Calculations on PbCdTe2 (R-3m) with DFT-PBEsol yield a cell volume per atom of 30 Å3/atom.
With DFT-PBEsol, we obtain for Sc2Te3 (scandium(III) telluride) (C2/c, No. 15) ((001) biaxial strain, ε = +3%) a cell volume per atom of 26 Å3/atom. Measurements on unstrained Sc2Te3 (Fddd) find a volume of 29.41 Å³/atom (298 K, diffraction).
With DFT-PBEsol, we obtain for AgCu5Sn2 (Pmm2) (-1.6% biaxial strain in the (001) plane) a cell volume per atom of 15 Å3/atom.
Calculations on Cd5S2SeTe2 (R3m, No. 160) (-1.5% uniaxial strain parallel to [0001]) with Stillinger-Weber (force field) yield a cell volume per atom of 29 Å3/atom.